DFT results

Compound, Symmetry, System, Theory, Remark, Result, observed
ordered RuGe0.75Sn0.25, R3, -, PET-OMat-S (machine-learned potential), -, elastic constant C44 62.17 GPa; Poisson's ratio (Hill average) 0.324; longitudinal speed of sound in a polycrystal 4.915 km/s; transverse speed of sound in a polycrystal 2.509 km/s; elastic Debye temperature 336.4 K, -
W2S3Se, Pm, -, vdW-DF2, -, volume 20.8 Å³/atom, -
BaSb2O6, P-31m, -, PW91, -, lowest optical phonon at the zone centre (negative if imaginary) 88.74 cm⁻¹, -
Fe3Co4Ni2Si3, P-3m1, +1% isotropic strain within the (0001) plane, DFT (PBE), -, strain normal to the (0001) plane -0.917 %, -
paraelectric SbSI, Pnma, -, DFT (LDA), -, volume 27.6 Å³/atom, volume 29.49 Å³/atom (diffraction)
WO3, Pm-3m, +0.75% biaxial strain in the (110) plane, rVV10, doubtful, hole mass (harmonic mean over directions) 1.765 m_e, -
NaYZr2O6, Amm2, at 3 GPa, PET-OMat-S (machine-learned potential), -, volume 13.9 Å³/atom, -
AuAgGa4, Pmn21, -, revTPSS, -, calculated band gap 0.00 eV, -
ordered Hg0.75Zn0.25, Pm-3m, -, DFT (PBEsol), -, lattice constant a 4.373 Å; density 13.25 g/cm³; mean distance to the nearest neighbour 3.092 Å, -
ZrTiGe4O12, C2, shear strain of +2.4% between the [001] and [010] directions, DFT (PBE), -, energy relative to the unstrained cell 1.075 meV/atom; shear stress 1.050 GPa, -
Cs2CaV4O12, P4/mmm, -, SevenNet-0 (machine-learned potential), -, volume 18.6 Å³/atom, -
WMoSe2Te2, P-6m2, -, LDA (VWN), -, calculated band gap 0.56 eV, -
MgCd2ZnTe4, Pm, -, DFT (PBEsol), -, formation energy -0.48 eV/atom, -
CaCN2, R-3m, shear strain of +1.5% between the [0001] and [1-100] directions, DFT (PBE), -, static dielectric constant 8.4, -
InGaAl2N4, Cm, [010] axis strained uniaxially by -1.2%, DFT (PBEsol), -, "energy relative to the unstrained cell 1.434 meV/atom; uniaxial stress, positive in tension -3.147 GPa", -
ordered VS0.5Se1.5, P3m1, -2% isotropic strain within the (0001) plane, PBE+D3(BJ), -, magnetic moment 0.27 μB/atom, -
ordered Sn0.125Ge0.125Si0.75, Cm, +0.8% isotropic strain within the (010) plane, GFN1-xTB (tight binding), -, "energy relative to the unstrained cell 1.401 meV/atom; mean in-plane stress, positive in tension 1.184 GPa", -
L12 TaCo3, Pm-3m, -, DFT (r2SCAN), -, volume 11.7 Å³/atom, volume 12.36 Å³/atom (diffraction)
CoNi4Si10, I4/mmm, -0.5% isotropic strain within the (001) plane, MACE-MPA-0 (machine-learned potential), -, volume 13.3 Å³/atom, -
CoLaScO4, I4mm, -, DFT (PBEsol), -, magnetic moment 0.14 μB/atom, -
Sc2InAlN4, P4/mmm, [001] axis strained uniaxially by -1.5%, DFT (PBEsol), -, "energy relative to the unstrained cell 2.351 meV/atom; uniaxial stress, positive in tension -4.535 GPa", -
CaEuHg, Pnma, -, PBE+U, -, formation energy -0.40 eV/atom, -
TiWIr2, P4/mmm, -, SCAN, -, density of states within about 0.2 eV of the Fermi level 0.707 states/eV per atom; mean Fermi velocity 4.973 10⁵ m/s, -
CsLuS2O8, C2/m, +0.5% isotropic strain within the (100) plane, DFT (PBE), -, electron effective mass 0.55 m_e, -
delta-Ni2Al3, P-3m1, -, DFT (PBEsol), -, formation energy -0.63 eV/atom, "formation enthalpy -282.4 kJ/mol (hexagonal, 298 K)"
Si2VMo2N5, R3m, [0001] axis strained uniaxially by +0.75%, DFT (PBEsol), -, lattice constant a 2.752 Å; lattice constant c 40.15 Å; density 6.981 g/cm³; mean distance to the nearest neighbour 1.979 Å; shortest distance from V to its first shell of neighbours 2.060 Å; longest distance from V to its first shell of neighbours 2.233 Å, -
zinc-blende GaN, -, -, DFT (PBE), -, calculated band gap 1.57 eV, "band gap 3.23 eV (zincblende, direct, modulated photoreflectance)"
Mo2S3Se, P3m1, -, GFN1-xTB (tight binding), doubtful: it relaxed to a cell whose proportions differ from the given one's by over 8%, volume 18.5 Å³/atom, -
Hf3V2Se8Te2, P3m1, "+1.5% uniaxial strain along [1-100], other dimensions held", DFT (LDA), -, magnetic moment 0.15 μB/atom, -
KH2PO3Te, Cm, [010] axis strained uniaxially by +2.4%, DFT (PBEsol), -, electron effective mass 0.59 m_e, -
AuCuSn2, P-3m1, "uniaxially strained by +1.5% along [1-100], zero transverse strain", DFT (PBE), -, mean distance to the nearest neighbour 2.728 Å; shortest distance from Sn to its first shell of neighbours 2.783 Å; longest distance from Sn to its first shell of neighbours 2.897 Å, -
MoSe2, -, nanosheet, r²SCAN+rVV10, -, electron affinity 4.01 eV, -